| formula | symmetry | case | method | remark | result | experimental value |
|---|---|---|---|---|---|---|
| cubic perovskite rubidium calcium chloride | - | - | DFT (LDA) | without LO-TO splitting | highest optical phonon frequency at Γ 317 cm^-1 | - |
| magnesium orthosilicate (Mg₂SiO₄) | Fd3̄m, #227 | - | rigid-ion Morse (force field) | - | V/N 10 Å^3/atom | volume = 9.36 Å³/atom (diffraction) |
| SiIn | I4̄m2, #119 | - | r2SCAN+D3(BJ) | - | DOS near EF (about ±0.2 eV) 0.435 states/eV per atom; average Fermi velocity 10.69 10⁵ m/s | - |
| IrPdSi2 | Pmn21 | - | DFT (r2SCAN) | - | V/N 15 Å^3/atom | - |
| Pb₃Si₃N₈ | R3, #146 | on the lattice of Ge3Si3N8 | HSE06@PBE | - | theoretical band gap 2.3 eV | - |
| magnesium cadmium zinc oxide (MgCd₂ZnO₄) | Pm, #6 | +1.6% biaxial strain in the (100) plane | MACE-MPA-0 (machine-learned potential) | - | strain energy per atom 2.710 meV/atom; average in-plane stress (σxx + σyy)/2 (tensile > 0) 1.803 GPa | - |
| ordered Mg₀.₅Zn₀.₅O | R3̄m, #166 | - | rigid-ion Morse (force field) | - | V/N 9 Å^3/atom | - |
| Pb2ZrTiO6 | P4/mmm | - | DFT-PBEsol | - | bulk modulus K 179 GPa | PbZr0.5Ti0.5O3 (alloy): bulk modulus = 76 GPa (ceramic, sample possibly porous) |
| ordered Cd₀.₅Zn₀.₅Te | R3m, #160 | - | PET-OMat-S (machine-learned potential) | - | elastic stiffness coefficient c44 14.65 GPa; polycrystalline Poisson's ratio ν (Hill average) 0.310; speed of sound (longitudinal, polycrystalline) 3.283 km s⁻¹; S-wave velocity of the polycrystalline material 1.722 km s⁻¹; Debye temperature from elastic constants 179.0 K | - |
| ordered Mg₀.₄Zn₀.₆O | R3m, #160 | - | rigid-ion Morse (force field) | - | modulus of rigidity (Hill average) 34.53 GPa; E_VRH 95.65 GPa; elastic stiffness coefficient c11 207.4 GPa; elastic stiffness coefficient c12 112.8 GPa; elastic stiffness coefficient c13 95.48 GPa; elastic stiffness coefficient c33 224.4 GPa | - |
| Si2N2O | Cmc21 | +2% uniaxial strain along [001] | PBEsol+D3(BJ) | - | strain energy per atom 4.327 meV/atom; applied uniaxial stress (σ > 0 for tension) 5.933 GPa | - |
| Na4LiH5 | I4/mmm | - | HSE06+D3(BJ) | - | theoretical minimum direct band gap 4.921 eV | - |
| ordered Hf₀.₆Zr₀.₄N | R3̄m, #166 | - | MACE-MPA-0 (machine-learned potential) | - | bulk modulus K 263 GPa | - |
| In2TeS | Ima2 | -1% uniaxial strain along [100] | MACE-MPA-0 (machine-learned potential) | doubtful: it relaxed to a cell whose proportions differ from the given one's by over 8% | strain energy per atom 0.471 meV/atom; applied uniaxial stress (σ > 0 for tension) -0.469 GPa | - |
| Zr₂P₃I₃ | Pm, #6 | - | DFT (LDA) | doubtful: it includes the strain energy of another functional's geometry | enthalpy of formation -0.7 eV atom⁻¹ | - |
| H2CdO2 | P-3m1 | - | PBE+D3(BJ) | - | lowest optical phonon frequency at Γ (imaginary shown as negative) 231.9 cm^-1; ε∞ (isotropic average) 3.532; zero-frequency electronic refractive index (directional average) 1.879; birefringence Δn (ne − no) -0.207 | refractive index = 1.802 (at 589 nm, in the basal plane) |
| cubic barium titanium oxide | Pm3̄m, #221 | +1% biaxial strain in the (001) plane | DFT (LDA) | - | V/N 12 Å^3/atom | unstrained BaTiO3 (Pm-3m): volume = 12.87 Å³/atom (diffraction) |
| manganese platinum telluride (MnPtTe₂) | Pmma, #51 | +2% uniaxial strain along [100] | DFT-PBE | - | DOS near EF (about ±0.2 eV) 0.672 states/eV per atom; spin polarization P close to the Fermi level -17.60 %; maximum spin magnetic moment on a single atom 3.109 Bohr magnetons | - |
| TaNb3O8 | Cmmm | - | DFT (r2SCAN) | - | lattice constant a 6.871 Å; b 6.974 Å; length of lattice vector c 5.919 Å; density ρ 6.880 g cm⁻³; mean nearest-neighbour distance 1.997 Å; shortest Nb–neighbor distance in the first coordination shell 1.943 Å | - |
| lead zirconium titanium oxide (Pb₃ZrTi₂O₉) | P4mm, #99 | +1% uniaxial strain along [110] | DFT-PBE | - | electron effective mass 0.98 mₑ | - |
| magnesium cadmium zinc oxide (MgCdZnO₃) | P3m1, #156 | -0.75% uniaxial strain along [1-100] | PBE0 | - | theoretical minimum direct band gap 3.213 eV | - |
| Pb2HfTiO6 | P4/mmm | at 10 GPa | DFT-PBEsol | - | V/N 12 Å^3/atom | - |
| cadmium aluminum indium oxide (Cd₂AlIn₃O₈) | R3̄m, #166 | +2.4% biaxial strain in the (0001) plane | PET-MAD-S 1.6 (machine-learned potential) | - | V/N 13 Å^3/atom | - |
| WMoS2Te2 | P-6m2 | +1% uniaxial strain along [0001] | PBE+D3(BJ) | without LO-TO splitting | highest optical phonon frequency at Γ 432 cm^-1 | - |